WC gives ordered Ba0.5Sr1.5ZrSnO6 (I4mm) (remark: doubtful: it includes the strain energy of another functional's geometry) an energy relative to the composition-weighted average of Ba2ZrSnO6 and Sr2ZrSnO6 in their P4/mmm forms of 0.403 meV atom⁻¹. DFT-PBEsol predicts that the (010) surface plane of WHfO4 (Cmmm) (13.9 Å thick) has a workfunction of 3.66 eV. PET-MAD-S 1.6 (machine-learned potential) gives NbZr2CN2 (Imm2) an arithmetic mean of the Voigt and Reuss shear moduli of 141.1 GPa, a Hill-averaged Young's modulus of 350.3 GPa, a Hill-averaged Poisson ratio of 0.241, a vL (polycrystal) of 7.538 km/s, an aggregate shear-wave velocity VS of 4.400 km/s and a Debye temperature ΘD from the average sound velocity of 635.0 K. DFT-PBEsol gives In6P3Sb2As (P31m) a formation enthalpy of -0.12 eV per atom. DFT-PBE gives the (010) surface plane of SnPbTe2 (C2/m) (9.2 Å thick) an EA of 3.88 eV. DFT-PBE predicts that the (110) surface of CsCl-type CsI (Pm-3m) (6.6 Å film) has a surface energy of 0.10 J m-2. HSE06@PBE gives an isolated sheet of BN (Fmm2) (3 ML) an ionisation energy of 6.51 eV. PBE+D3(BJ) gives an isolated sheet of VSSe (P3m1) (1 monolayer) (remark: doubtful) a ⟨dNN⟩ of 2.387 Å, a vertical height h between the lowest and highest atoms of 3.067 Å and an a-axis lattice constant of 3.218 Å. DFT-PBE predicts that Va_C^{×} in MAX-phase GaNb2C (calculated in a cell of 32 atoms) has a mean density of states in a window of roughly ±0.4 eV centred on EF of 0.485 states/eV per atom. DFT (LDA) gives the (11-20) surface plane of rhombohedral NbLiO3 (R3c) (10.4 Å thick) a calculated band-gap energy of 3.00 eV. In the lab, NbLiO3 (R3c) shows an optical gap of 3.95 eV (taking the gap as indirect, at an unstated temperature, by optical absorption, on a near-stoichiometric single crystal). Stillinger-Weber (force field) gives Cd5ZnS2Se4 (R3) an arithmetic mean of the Voigt and Reuss shear moduli of 33.97 GPa, a Hill-averaged Young's modulus of 85.33 GPa, a second-order elastic constant C11 of 103.0 GPa, a second-order elastic constant C12 of 35.69 GPa, a second-order elastic constant C13 of 33.53 GPa and a second-order elastic constant C33 of 113.5 GPa. RPBE gives P substituting for Se in GeSe2 (I-42d) (1 in 16) (remark: doubtful: it includes the strain energy of another functional's geometry) a substitutional energy of 1.49 eV. rev-vdW-DF2 gives Va_Se^{×} in WSeTe (P-3m1) (24 atoms per supercell, pure elements as reference) a formation energy E_f of 3.39 eV. DFT (LDA) predicts that sulvanite-type TaCu3S4 (remark: doubtful: it includes the strain energy of another functional's geometry) has a formation enthalpy of -0.66 eV per atom. DFT-r2SCAN predicts that Va_Sb^{×} in a sheet of BiSbTe3 (calculated in a cell of 20 atoms) has a calculated largest energy gap near the Fermi level of 0.636 eV and a calculated occupied-unoccupied gap of 0.000 eV. PBEsol+D3 predicts that the (10-10) surface of wurtzite HgTe (P63mc) (8.0 Å film) has an EA of 3.88 eV. In experiments on HgTe (F-43m), the electron affinity is 5.5 eV. DFT (LDA) gives Ge a volume of 22.3 Å^3/atom. As measured, Ge (Fd-3m) has a volume of 22.64 Å³/atom (298 K, diffraction). DFT-r2SCAN predicts that Co (Fm-3m) has a mean density of states in a window of roughly ±0.4 eV centred on EF of 0.732 states/eV per atom, a spin polarization P close to the Fermi level of -63.18 % and a largest atomic spin magnetic moment of 1.898 μB. Experiment gives Co (cubic close-packed (fcc), nanocrystalline, Fm-3m) an ordered moment of 1.8 μB (film, 21.6 nm, for Co, 300 K, SQUID magnetometry). DFT-r2SCAN gives the (001) surface of Ti2NbN3 (I4/mmm) (6.4 Å film) a mean density of states in a window of roughly ±0.2 eV centred on EF of 0.328 states/eV per atom. DFT-PBEsol predicts that the (010) surface plane of SnGe2Se3 (Cm) (8.0 Å thick) has a surface energy of 0.28 J m-2. DFT-PBE gives a neutral Pb vacancy (site 2 of 2) in CsTlPb2F6 (R3) (30-atom cell) a mean radial shift ⟨Δr⟩ of the defect's first neighbours (negative if inward) of 0.331 Å and a max. displacement of host atoms of 1.783 Å. MACE-MPA-0 (machine-learned potential) gives Zr2La4SiO12 (R-3) an arithmetic mean of the Voigt and Reuss shear moduli of 67.06 GPa, a Hill-averaged Young's modulus of 176.1 GPa, a second-order elastic constant C11 of 268.2 GPa, a second-order elastic constant C12 of 124.0 GPa, a second-order elastic constant C13 of 109.4 GPa and a second-order elastic constant C33 of 207.2 GPa. DFT-PBE predicts that the (010) surface plane of Ti2ZrN3 (Immm) (8.8 Å thick) has a DOS at EF of 0.480 states/eV per atom. DFT-HSE06 predicts that As_Se (site 2 of 3) in ordered GaTe0.25Se0.75 (P3m1) (16.7% As substitution) has a calculated occupied-unoccupied gap of 0.000 eV.